Simulation summary

M-yttrium tantalate by DFT-r2SCAN -> calculated band-gap energy 4.59 eV; vs observed: band gap 5.0 eV (transmittance)
ZnAl2Te4 in I-4 by DFT-PBEsol -> m_e* 0.32 m₀
CsNaPdO2 in C2/m by HISS -> calculated band-gap energy 2.90 eV
Cd2MnCl6 in P-31m by MS2 -> maximum local spin moment 4.538 Bohr magnetons
ordered Sr0.75Ca1.25NF in Cm, No. 8 by DFT-PBEsol -> K_0 62 GPa
FeSi-type chromium monogermanide by DFT-HSE06 (remark: doubtful; without LO-TO splitting) -> ω_max(Γ) 231 cm^-1
Ba2SbO6 in Fm-3m by DFT-r2SCAN -> crystal density 5.573 g/cc, mean nearest-neighbour distance 2.185 angstrom, cell length a 8.372 angstrom, average Sb-site bond length (6 nearest neighbors) 1.963 angstrom
Mo2Al3 in P4/m by DFT-PBEsol -> density of states within about 0.2 eV of the Fermi energy 0.601 states/eV per atom, Voigt–Reuss–Hill shear modulus 86.85 GPa, modulus of elasticity (Hill average) 221.3 GPa, C11 250.3 GPa, C12 100.2 GPa, C13 132.8 GPa
InGa3AsSb3 in Cm, at 1.5 GPa by TASK -> density of states within about 0.2 eV of the Fermi energy 0.334 states/eV per atom
aluminum monotelluride (AlTe) in R-3m, No. 166, started as C2/m by r²SCAN+D3(BJ) -> crystal density 4.096 g/cc, mean nearest-neighbour distance 2.608 angstrom, cell length a 4.092 angstrom, unit-cell edge length c 25.93 angstrom, closest interatomic contact involving aluminum 2.541 angstrom
LuInF4 in C2/c by DFT-PBEsol -> direction-averaged hole mass m_h (harmonic mean) 1.120 m₀, Voigt–Reuss–Hill shear modulus 15.92 GPa, modulus of elasticity (Hill average) 36.17 GPa, ν_H 0.136, speed of sound (longitudinal, polycrystalline) 2.586 km s⁻¹
C1 Cu1 N1 Te1 in R3m, No. 160 by DFT (LDA) -> enthalpy of formation 0.37 eV/atom
Ag1 F4 La1 in P4/mmm, No. 123 by DFT-PBEsol -> average ε_∞ 2.828, n_∞ (orientational average) 1.681, signed birefringence (n_ε − n_ω) -0.017
Zn3Ga5 in R-3m by DFT-r2SCAN -> cell length a 6.242 angstrom, unit-cell edge length c 11.89 angstrom, crystal density 6.762 g/cc, mean nearest-neighbour distance 2.679 angstrom
P1 Pd1 Zr1 in P-62m, No. 189 by PET-OMat-S (machine-learned potential) -> K_0 154 GPa
Ge3 La2 Rh4 Zn1 in P-4m2, No. 115 by MACE-MPA-0 (machine-learned potential) -> wavenumber of the lowest-lying optical phonon at the Brillouin zone centre (negative if imaginary) 57.04 cm^-1
Co3 Pt1 Sc2 in R-3m, No. 166 by SevenNet-l3i5 (machine-learned potential) -> Voigt–Reuss–Hill shear modulus 45.61 GPa, modulus of elasticity (Hill average) 124.4 GPa, C11 234.9 GPa, C12 124.4 GPa, C13 116.9 GPa, C33 191.1 GPa
Sr2IrCd in Cm by DFT-HSE06 -> wavenumber of the lowest-lying optical phonon at the Brillouin zone centre (negative if imaginary) 77.61 cm^-1
MnFe2Ge3 in Cmmm by DFT-PBEsol -> V/N 14.0 Å^3/atom
ordered Sr0.25Ca0.75AuAs in C2/m, No. 12 by DFT-r2SCAN -> crystal density 7.800 g/cc, mean nearest-neighbour distance 2.778 angstrom, cell length a 17.94 angstrom, cell length b 4.433 angstrom, unit-cell edge length c 7.671 angstrom, ∠(a, c) of the conventional cell 115.3 deg
Au2 Br1 Cs3 in Immm, No. 71 by DFT-PBEsol -> isotropic aggregate V_S 0.960 km s⁻¹, elastic Debye temperature θ_D 89.31 K
Cl4 Cs1 K1 Pd1 in Pmmm, No. 47 by DFT-PBEsol -> static dielectric constant 5.2
scandium oxyorthosilicate (Sc2SiO5) in Cmc21, No. 36 by DFT-PBEsol -> crystal density 3.613 g/cc, mean nearest-neighbour distance 1.824 angstrom, cell length a 14.10 angstrom, cell length b 4.987 angstrom, unit-cell edge length c 5.178 angstrom, average Sc-site bond length (6 nearest neighbors) 2.110 angstrom; vs observed: Sc2SiO5 (C2/c): density 3.49 g/cm³
CaPbF6 in Fm-3m, at 8 GPa by DFT-PBEsol (remark: without LO-TO splitting) -> ω_max(Γ) 659 cm^-1